Simulation summary

According to r2SCAN, W4VC5 (P-6m2, no. 187) has a N(E) within ~0.2 eV of EF of 0.301 states/eV per atom.
At the PBEsol+DMFT level, half-Heusler CoNbSb (F-43m) shows a largest long-lived d-shell local moment in the paramagnetic state of 0.258 μ_B, an instantaneous d-shell moment (maximum over sites) of 1.763 μ_B and a QP mass enhancement of 1.234.
According to r2SCAN-L, Au2SiSb (R3m, no. 160) has a N(E) within ~0.2 eV of EF of 0.482 states/eV per atom and an avg. Fermi velocity vF of 8.194 10⁵ m/s.
At the HSE06 level, HfZrAsP (P-6m2) shows a computed band gap of 0.00 eV.
At the PBEsol level, V2BC (Amm2, no. 38) (at the lattice parameters of Ti2BC) shows a N(E) within ~0.2 eV of EF of 0.611 states/eV per atom and an avg. Fermi velocity vF of 3.448 10⁵ m/s.
According to HSEsol, Cd3HgZn2TeSe5 (Cm, no. 8) has a hole conductivity effective mass (directional harmonic mean) of 0.222 mₑ and a mixing enthalpy with respect to Cm Cd3HgZn2Te6 and Cm Cd3HgZn2Se6 of 8.839 meV per atom.
According to PBEsol, ScLiO2 (R-3m, no. 166) (remark: doubtful) has a hole conductivity effective mass (directional harmonic mean) of 1.120 mₑ.
According to PET-OMat-S+D3(BJ) (machine-learned potential), CsBiS2 (R3m) has a c44 of 20.73 GPa, a polycrystalline Poisson's ratio ν (Hill average) of 0.285, a polycrystalline longitudinal elastic wave velocity vl of 3.421 km/s, a transverse wave speed cT in a polycrystalline solid of 1.875 km/s and an elastic Debye temperature θD of 200.3 K.
At the PBEsol level, TaP (I41md) (-3.6% uniaxial strain along [001], other dimensions held) (remark: without LO-TO splitting) shows a highest Γ-point phonon frequency of 429 1/cm. Experiment gives unstrained TaP (I41md) a highest zone-centre phonon of 411 cm⁻¹ (single crystal, Raman at room temperature).
According to AM05, Li2TeF6 (P-31m, no. 162) has a lowest zone-center optical phonon frequency (negative if imaginary) of 57.63 1/cm.
According to PBEsol, ScGaAl2N4 (Cmmm, no. 65) has a bulk modulus B0 of 239 GPa.
At the OFR2 level, NiLi7 (Fm-3m, no. 225) shows an average volume per atom of 15.8 Å³ per atom.
According to PBEsol, Ga3AlSbAs3 (Amm2, no. 38) has a lowest zone-center optical phonon frequency (negative if imaginary) of 45.98 1/cm, a κl,avg (300 K) of 21.59 W m⁻¹ K⁻¹ and an average κL at 300 K (isotopically pure) of 21.91 W m⁻¹ K⁻¹.
According to PBEsol, GaAlBi2 (R3m) (remark: without LO-TO splitting) has a highest Γ-point phonon frequency of 282 1/cm.
According to r2SCAN, Sr3CoO6 (C2/m, no. 12) (remark: without LO-TO splitting) has a highest Γ-point phonon frequency of 682 1/cm.
At the PBEsol level, Eu2Ag6AlGa3 (P-6m2, no. 187) shows a N(E) within ~0.4 eV of EF of 1.443 states/eV per atom, a spin polarisation in the vicinity of the Fermi level of 69.48 % and a largest on-site spin moment of 6.843 μ_B.
At the PBEsol level, chalcopyrite AgInS2 (I-42d) (-4.5% biaxial strain in the (001) plane, other dimensions held) shows a computed band gap of 0.42 eV. Experiment gives unstrained AgInS2 (chalcopyrite, I-42d) a band gap of 1.9 eV.
According to MACE-MPA-0 (machine-learned potential), Mn2Fe2PdNi (P2/m, no. 10) has a lowest zone-center optical phonon frequency (negative if imaginary) of 81.26 1/cm.
At the HSE06 level, ordered Mg0.25Cd0.75Te (P3m1, no. 156) (at the lattice parameters of MgZn3Te4) shows a computed band gap of 2.33 eV.
According to PET-MAD-S 1.6 (machine-learned potential), AgCl3 (R-3m, no. 166) has an E_f of -0.31 eV/atom.
At the HSE06 level, MgCu2SnS4 (P-42m, no. 111) (at the lattice parameters of MgCu2SnSe4) shows a computed band gap of 0.94 eV. Measurements on unstrained MgCu2SnS4 (I-42m) find a band gap of 1.6 eV.
At the PBEsol level, ordered Sc0.625Ga0.375N (P4mm, no. 99) (remark: without LO-TO splitting) shows a highest Γ-point phonon frequency of 713 1/cm.
According to LDA, Sc2RuCo (Fm-3m, no. 225) has an average volume per atom of 14.7 Å³ per atom.
At the HSE06 level, Li2RaPbSe4 (I-42m, no. 121) shows an average volume per atom of 28.7 Å³ per atom.
At the rVV10 level, Ta2TiSnS8 (P-1, no. 2) shows an E_f of -1.02 eV/atom.
At the PET-OMat-S (machine-learned potential) level, LaInO3 (Imma, no. 74) shows an average volume per atom of 14.6 Å³ per atom. When LaInO3 (Pnma) is measured, the volume is 13.97 Å³/atom (295 K, diffraction).
At the r2SCAN level, B7N4P3 (I-4m2) (at 1.5 GPa) (remark: without LO-TO splitting) shows a highest Γ-point phonon frequency of 1081 1/cm.
According to PBEsol, Y2GeSi2 (Immm, no. 71) has a lowest zone-center optical phonon frequency (negative if imaginary) of 93.49 1/cm, an electron-phonon coupling constant λ of 0.267 and an electronic MFP λe (T = 300 K) of 11.15 nm.
According to HISS, Y2GaSi2 (P4/mbm, no. 127) has a computed band gap of 0.00 eV.
According to PBEsol, CdAs2 (Pna2_1, no. 33) has a computed band gap of 0.89 eV. Experiment gives CdAs2 (I4122) a band gap of 1.0 eV (298 K).
At the r2SCAN level, V5Pt (Cmmm) shows an E_f of -0.29 eV/atom.
According to r2SCAN, In2Al3N5 (R-3m) (-1% uniaxial strain along [11-20]) has a lowest zone-center optical phonon frequency (negative if imaginary) of 91.46 1/cm, a κl,avg (300 K) of 12.18 W m⁻¹ K⁻¹, a lattice thermal conductivity perpendicular to the c axis at 300 K of 13.71 W m⁻¹ K⁻¹, a κL along the c axis at 300 K of 9.105 W m⁻¹ K⁻¹ and an average κL at 300 K (isotopically pure) of 12.19 W m⁻¹ K⁻¹.